compound  space group  system  functional  remark  result  lab value
WV3O8  C2/m  -  HSE06  -  net moment 0.4 μB/atom  -
HfTaAlC  P-3m1  +1.2% uniaxial strain parallel to [0001]  PET-MAD-S 1.6 (machine-learned potential)  -  volume 15 Å³/atom  -
CdMnTe2  Cm  +1.5% uniaxial strain parallel to [100]  PBEsol  doubtful  mean electron mass 1.12 m_e  -
PbZnSeTe  P3m1  -  MACE-MPA-0 (machine-learned potential)  -  lowest optical phonon at the zone centre (negative if imaginary) 19.88 cm⁻¹  -
RbCu4S3  P4/mmm  +1.8% shear strain between [110] and [001]  LDA  -  density of states within about 0.2 eV of the Fermi level 0.501 states/eV per atom  -
NiSi  Pmmn  -  PBE  doubtful: it includes the strain energy of another functional's geometry  energy relative to the Pnma structure 51.74 meV/atom  -
CuIn2Al3O8  Cm  -  PBE  -  volume 11 Å³/atom  -
YbMn2SbBi  P3m1  under uniaxial strain of +1.6% in the [0001] direction, other dimensions fixed  PBEsol  4f moments left out  largest spin moment on one atom 3.748 μB; energy relative to the unstrained cell 1.259 meV/atom; uniaxial stress, positive in tension 1.142 GPa  unstrained YbMn2SbBi (alloy, P-3m1): ordered moment 3.5 μB (for Mn, 2 K, neutron diffraction)
Cu6S5Se  P3m1  -  MACE-MPA-0 (machine-learned potential)  -  shear modulus (Hill average) 19.72 GPa; Young's modulus (Hill average) 54.17 GPa; elastic constant C11 97.82 GPa; elastic constant C12 61.13 GPa; elastic constant C13 52.42 GPa; elastic constant C33 116.2 GPa  -
Hf2NiCu  Amm2  biaxial ε_∥ = -1%, (001) plane  PBE  -  volume 17 Å³/atom  -
Ni2InSb  Immm  -  PBE  -  calculated band gap 0.0 eV  -
Sr2CrHfO6  Fm-3m  -  SevenNet-0 (machine-learned potential)  -  volume 13 Å³/atom  -